Calculated properties

crystal & symmetry & system & theory & remark & result & measured \\
\hline
SnF4 & I4/mmm & - & LDA & - & calculated lowest direct band-gap energy E$_{dir}$ 3.676 eV & - \\
cubic perovskite CsSrF$_{3}$ & - & on the lattice of CsHgF3 & PBE+D4 & - & calculated lowest direct band-gap energy E$_{dir}$ 6.665 eV & - \\
PdS$_{2}$ & Pbca & +2% biaxial strain in the (001) plane, other dimensions held & PBE+D3(BJ) & doubtful & elastic strain energy 10.53 meV/atom & - \\
CdMnSe2 & C2/m & +1% biaxial strain in the (010) plane & PBEsol & - & d$_{max}$ from Se to its first coordination shell 2.854 Å; out-of-plane strain ε$_{⊥}$ for the (010) orientation -1.016 % & - \\
ZrVSe$_{4}$ & Pc & - & PBEsol & - & density of states within about 0.4 eV of the Fermi energy 0.374 states/eV per atom; spin polarisation of the electronic states near the Fermi level 71.33 %; largest atomic spin magnetic moment 1.252 μ_B & - \\
ordered Al$_{0.75}$Ga$_{0.25}$P & P$\bar{4}$3m & - & PBEsol & - & cell parameter a 5.464 Å; ρ 2.795 g/cc; average nearest-neighbor distance 2.365 Å & - \\
Fe7Co4Pt3 & P4/mmm & on the lattice of Fe7Co4Mn3 & PBE & - & total magnetic moment per atom 1.95 μB per atom & - \\
PdCl$_{2}$ & C2/m & - & r2SCAN+rVV10 & - & volume 22.8 Å3/atom & PdCl2 (Pnnm): volume 23.33 Å³/atom (diffraction) \\